B6Sb (R-3m)
functional: HSE06
calculated smallest direct gap: 3.21 eV

Cr5Si3 (F222), (001) surface
functional: r²SCAN
surface energy γ: 1.93 J m⁻²

WAg4Te4 (P-43m)
functional: r2SCAN+rVV10
largest atom-resolved magnetic moment: 1.43 μB
saturation magnetisation μ_0M_s: 0.09 T
spin polarization ratio at the Fermi energy (absolute value): 100 %
energy change from FM to the most stable non-FM ordering: 49 meV per magnetic atom

CoBa2O4 (P2_1/c)
functional: r2SCAN+U
V/N: 17.0 Å^3/atom
observed: volume 16.64 Å³/atom (293 K, diffraction)

Pd2CaBaO5 (Cmcm)
functional: r²SCAN
theoretical density: 6.08 g/cc
signed distance to the hull of all other phases (positive above): 117 meV atom⁻¹
cohesive energy of the solid: 4.63 eV atom⁻¹
DOS at E_F: 0.23 per eV per atom

Mn9Si7N16 (P-4), double counting: fixed, bands: r2scan, kelvin: 600
functional: r2SCAN+DMFT at 600 K with a fixed double counting
smaller of the magnetic-ion shares of the valence and conduction band edge states in DMFT, taken as 0 when no gap exists or a wide band sets it: 0.00 %
mean persistent Mn moment (DMFT): 4.14 μB

Cu4MnC2S2 (P1)
functional: r2SCAN+rVV10
theoretical density: 5.20 g/cc
signed distance to the hull of all other phases (positive above): 74 meV atom⁻¹
cohesive energy of the solid: 4.86 eV atom⁻¹
DOS at E_F: 0.18 per eV per atom

FeTe2 (Pa-3)
functional: r²SCAN
theoretical density: 6.97 g/cc
signed distance to the hull of all other phases (positive above): 47 meV atom⁻¹
cohesive energy of the solid: 3.11 eV atom⁻¹
DOS at E_F: 0.46 per eV per atom
observed: FeTe2 (Pnnm): density 8.094 g/cm³ (300 K), cohesive energy 3.02 eV per atom (atomization enthalpy at 298 K, from formation enthalpy)

Cr3ScAs3 (P6_3/mmc)
functional: r2SCAN+rVV10
E_form: -0.47 eV atom⁻¹

IrTiMnO6 (Pc)
functional: r2SCAN+U
remark: the magnetic order is undecided
magnetization M: 0.33 μB/atom

Zn8Se7S (C2)
functional: HSE06
magnetization M: 0.00 μB/atom

Mn2Mg3O5 (R-3m), transition: Néel
functional: HSE06 fit to orders
θ_CW (HSE06, fit to magnetic configurations): -321 K

MgSO3·5H2O (P1)
functional: HSE06
calculated E_g: 6.20 eV

zinc-blende GeSi (F-43m)
functional: r2SCAN+rVV10
change in the energy gap on 1% in-plane stretching: -174 meV

WBa2S5 (P2_1/c)
functional: r2SCAN+rVV10
E_form: -1.54 eV atom⁻¹

YMnNi2Ge2 (P-3m1)
functional: r²SCAN
B_0: 123 GPa